ordered CuGa0.5Al0.5O2 in P-3m1 | PET-OMAD-S (machine-learned potential) | cell volume per atom 10.4 Å³ per atom
ordered YZrGe0.5Si0.5 in P4mm | r²SCAN | cell volume per atom 23.0 Å³ per atom
ordered In0.5Ga0.5S0.75Se0.25 in P3m1, at 3 GPa | rVV10 | cell volume per atom 23.8 Å³ per atom
CdCu2S2SnTe2 in Fmm2 | BEEF-vdW | cell volume per atom 26.9 Å³ per atom
TaRhFe in P63/mmc | PET-OMat-S (machine-learned potential) | cell volume per atom 14.0 Å³ per atom
CPb4Si3 in P3m1 | r²SCAN | cell volume per atom 27.1 Å³ per atom
BaBiFSr in P4/nmm | SCAN+rVV10 | cell volume per atom 32.1 Å³ per atom
ordered Sn0.5Ge0.5Pb2 in P3m1 | DFT-LDA | cell volume per atom 35.3 Å³ per atom
CoSiV in F-43m, +0.8% biaxial strain in the (001) plane | GGA-PBEsol | cell volume per atom 13.0 Å³ per atom; vs observed: unstrained CoSiV (Pnma): volume 12.23 Å³/atom (293 K, diffraction)
Hf3MoSi2 in P2/m | MACE-MPA-0 (machine-learned potential) | cell volume per atom 17.3 Å³ per atom
Ir5Ru3 in P4/mmm | HISS | cell volume per atom 13.5 Å³ per atom
AgAl2Co4Cu in Cmmm, +4.5% biaxial strain in the (001) plane | optB88-vdW | cell volume per atom 12.9 Å³ per atom
CrCo2Ga in I4/mmm | HSE (remark: doubtful) | cell volume per atom 13.6 Å³ per atom; vs observed: CrCo2Ga (Fm-3m): volume 12.23 Å³/atom (diffraction)
ordered CuZn0.5Cd0.5VO4 in C2/m | r2SCAN-L | cell volume per atom 11.9 Å³ per atom
Au2BaSnTe4 in I222 | PET-OMat-S (machine-learned potential) | cell volume per atom 36.2 Å³ per atom
LiZn2AlO4 in I-42m | AM05 | cell volume per atom 11.0 Å³ per atom
Ca4Cd in P-1 | HISS | cell volume per atom 38.6 Å³ per atom
ordered Zn0.2Cd0.2Hg0.6S0.2Te0.8 in Cm | GGA-PBEsol | cell volume per atom 31.0 Å³ per atom
SnV in P213 | vdW-DF3-opt2 | cell volume per atom 17.6 Å³ per atom
TlIn4Cl2Br3 in C2/m | PET-MAD-S 1.6 (machine-learned potential) | cell volume per atom 34.6 Å³ per atom
CrGa2O4 in P-3m1 | rVV10 | cell volume per atom 12.0 Å³ per atom
Au2InSb in P1 | GGA-PBEsol | cell volume per atom 21.4 Å³ per atom
Cs2AuCdI in P4/nmm, at 2 GPa | rMS-RPBEl | cell volume per atom 41.9 Å³ per atom
In2Al2N3Sb in Cm | SevenNet-l3i5 (machine-learned potential) | cell volume per atom 17.8 Å³ per atom
C4Ti4Zr in I4/m | GFN1-xTB (tight binding) | cell volume per atom 11.2 Å³ per atom
CuZnZr2 in P4/mmm | GGA-PBEsol | cell volume per atom 17.3 Å³ per atom
Sr4CdPbP2As2 in Pm | HSE | cell volume per atom 30.6 Å³ per atom
Al2AsGaP2 in Imm2 | PET-OMAD-S (machine-learned potential) | cell volume per atom 21.1 Å³ per atom
Li2InGaSe4 in I-4, at 8 GPa | GGA-PBEsol | cell volume per atom 20.8 Å³ per atom
MgPb2SnTe4 in R3m, -2% biaxial strain in the (11-20) plane | CHGNet 0.3.0 (machine-learned potential) | cell volume per atom 32.4 Å³ per atom
AlNi2Ta in Fm-3m | EAM (force field) | cell volume per atom 13.7 Å³ per atom
Br2F4Rb2S in I4/mmm | DFT-LDA | cell volume per atom 22.6 Å³ per atom